Computed values

## CISb (space group Pmmn)
HSE06+D3 results
theoretical band gap: 2.21 eV

## CdMnTe2 (space group Cm)
DFT-PBEsol results
theoretical band gap: 0.90 eV
expt.: CdMnTe2 (alloy, F-43m): band gap 2.2 eV (293 K, optical absorption edge)

## As2B2C2La3 (space group C2/m)
HSE12 results
theoretical band gap: 0.00 eV

## Nb2Pd3RuSi4 (space group P-4m2), at 15 GPa
DFT (LDA) results
theoretical band gap: 0.00 eV

## CCu3S4 (space group I-42m), -1% uniaxial strain along [001]
DFT-HSE06 results
theoretical band gap: 0.00 eV

## Fe2MnNi2Pd (space group Pmmm)
TASK results
remark: not the ground state
theoretical band gap: 0.00 eV

## CuO4SnZn2 (space group P2/m)
MS-B86bl results
theoretical band gap: 0.00 eV

## Fe5Ge2 (space group Ibam), -2% biaxial strain in the (001) plane
DFT-r2SCAN results
remark: doubtful: it relaxed to a cell whose proportions differ from the given one's by over 8%
theoretical band gap: 0.00 eV